Zr2HfS6 [#164] by SCAN => calculated widest DOS gap near the Fermi level E_F 1.178 eV, calculated E_gap (HOMO-LUMO) 1.178 eV
Ag2GeS3 [#36], (100) slab, 5.8 Å film by PBEsol+D3(BJ) (remark: doubtful: it includes the strain energy of another functional's geometry) => γ_surf 0.50 J m⁻²
NbSi3C4 [#156], neutral V_{Si} (site 1 of 3), 32-atom cell, from the pure elements by AM05 (remark: doubtful: it includes the strain energy of another functional's geometry) => defect formation energy 6.79 eV
orthorhombic NaH2N, neutral Na_{i}, 32-atom cell by PBE+D3(BJ) (remark: doubtful) => total magnetization of the cell 0.180 Bohr magnetons, largest atomic spin magnetic moment 0.009 Bohr magnetons
NbVCN [#156] by PBE => atomic volume 10.1 Å³ per atom
TaSiC2 [#115] by MACE-MPA-0 (machine-learned potential) (remark: doubtful: the cell and its end members may not have kept one structure) => energy of mixing ΔE_mix (reference states: SiC and TaC, both in space group F-43m) 286.8 meV atom⁻¹
Ir2CeP2 [#129], (100) slab, 4.1 Å film by PBE => calculated band gap 0.00 eV
Sn2ZnMgO6 [#146], neutral V_{Zn}, 40-atom cell by LDA => total magnetization of the cell 2 Bohr magnetons, largest atomic spin magnetic moment 0.169 Bohr magnetons
boron subphosphide (B6P) [#166], neutral V_{B} (next to 5 B and 1 P), 28-atom cell, P-rich by SCAN (remark: doubtful: it includes the strain energy of another functional's geometry) => defect formation energy 4.85 eV
FeSc3Y3Sb2 [#38] by LDA => atomic volume 22.7 Å³ per atom
Si2CGe [#156] by LDA => density of states within about 0.4 eV of the Fermi energy 0.191 states/eV per atom
HfZrO3S [Pmm2], neutral Hf-on-Zr antisite, 24-atom cell by HSE06 => calculated widest DOS gap near the Fermi level E_F 3.138 eV, calculated E_gap (HOMO-LUMO) 3.138 eV
Ni3Fe2 [#166], Mn_{Ni} (next to 12 Ni), 16.7% Mn by r2SCAN => density of states within about 0.4 eV of the Fermi energy 0.867 states/eV per atom, DOS spin polarization near E_F -64.83 %, total magnetization of the cell 18.08 Bohr magnetons, largest atomic spin magnetic moment 3.426 Bohr magnetons
Sr4PtAu3As4 [P63/mmc] by MACE-MPA-0 (machine-learned potential) => Voigt–Reuss–Hill shear modulus 33.16 GPa, Hill-averaged Young's modulus 83.98 GPa, C11 132.7 GPa, C12 55.44 GPa, C13 28.62 GPa, C33 77.34 GPa
rock-salt PbSe [Fm-3m] by WC => atomic volume 28.3 Å³ per atom [lab value: volume = 28.67 Å³/atom (298 K, diffraction)]
CdAuLi2 [#225], Hg_{Au}, 25% Hg by LDA (remark: doubtful) => density of states within about 0.4 eV of the Fermi energy 0.335 states/eV per atom